First-principles data

Zr4NiPd3Sn4 (P-43m) by r2SCAN -> volume per atom 20.8 Å³/atom
tetragonal LaMn<sub>2</sub>Ge<sub>2</sub> (lanthanum manganese germanide) (I4/mmm) by MACE-MPA-0 (machine-learned potential) -> volume per atom 18.7 Å³/atom
tetragonal Ba<sub>2</sub>TiSnO<sub>6</sub> (barium titanium tin oxide) (P4/mmm) by PBE -> volume per atom 13.8 Å³/atom
orthorhombic Pt<sub>2</sub>GeSi (Pmn2<sub>1</sub>) by PET-OMAD-S (machine-learned potential) -> volume per atom 15.5 Å³/atom
lautite (CuAsS) by PBEsol -> volume per atom 18.9 Å³/atom [experimental value: volume 19.35 Å³/atom (298 K, diffraction)]
monoclinic YGaAlN<sub>3</sub> (yttrium gallium aluminum nitride) (Cm) by revPBE -> volume per atom 13.4 Å³/atom
monoclinic Sc<sub>2</sub>TiSiO<sub>7</sub> (Cm) by LDA -> volume per atom 11.9 Å³/atom
tetragonal LaSn<sub>2</sub>Pb intermetallic (P4/mmm) by PET-OMAD-S (machine-learned potential) -> volume per atom 27.6 Å³/atom
Au (Fm-3m) by PET-MAD-S 1.6 (machine-learned potential) -> volume per atom 17.8 Å³/atom [experimental value: volume 16.96 Å³/atom (diffraction)]
monoclinic Cd<sub>2</sub>Mg<sub>3</sub>ZnO<sub>6</sub> (cadmium magnesium zinc oxide) (Cm) by MACE-MPA-0 (machine-learned potential) -> volume per atom 13.7 Å³/atom
orthorhombic Sc<sub>3</sub>Cd<sub>2</sub>AgSn<sub>3</sub> intermetallic (Amm2) by PBEsol -> volume per atom 21.8 Å³/atom
rhombohedral MgZnSn<sub>2</sub>O<sub>6</sub> (magnesium zinc tin oxide) (R3) by PBE -> volume per atom 11.8 Å³/atom
Ga2AlAs3 (P3m1) by PET-OMat-S (machine-learned potential) -> volume per atom 23.7 Å³/atom
tetragonal Pd<sub>4</sub>S (palladium sulfide) (P-42<sub>1</sub>c) by PET-MAD-S 1.6 (machine-learned potential) -> volume per atom 15.0 Å³/atom
orthorhombic Ni<sub>5</sub>PtSi<sub>3</sub> (nickel platinum silicide) (Amm2) by PBEsol -> volume per atom 11.5 Å³/atom
orthorhombic RbO (rubidium oxide) (Immm) by RPBE -> volume per atom 25.1 Å³/atom
orthorhombic Hg<sub>2</sub>Zn<sub>3</sub>SeTe<sub>4</sub> (Imm2) by SevenNet-0 (machine-learned potential) -> volume per atom 31.1 Å³/atom
Zn2In2Se3S (P4/mmm) by r2SCAN+rVV10 -> volume per atom 20.9 Å³/atom
orthorhombic CrCS (Pmn2<sub>1</sub>) by MACE-MPA-0 (machine-learned potential) (remark: doubtful: it relaxed to a cell whose proportions differ from the given one's by over 8%) -> volume per atom 12.0 Å³/atom
rhombohedral GeSb<sub>2</sub>Se<sub>2</sub>Te<sub>2</sub> (R3m) by optB88-vdW -> volume per atom 30.2 Å³/atom
monoclinic Ti<sub>3</sub>Ta<sub>2</sub>NbC<sub>6</sub> (titanium tantalum niobium carbide) (C2/m) by PBE -> volume per atom 10.7 Å³/atom
tetragonal PbTiO3 (P4mm) by LDA+U (remark: doubtful: it relaxed to a cell whose proportions differ from the given one's by over 8%) -> volume per atom 12.0 Å³/atom [experimental value: volume 12.68 Å³/atom (298 K, diffraction)]
cubic Al<sub>3</sub>GaAs<sub>4</sub> (aluminum gallium arsenide) (P-43m) by PBE -> volume per atom 23.7 Å³/atom
LiInO2 (R-3m) by r2SCAN -> volume per atom 10.9 Å³/atom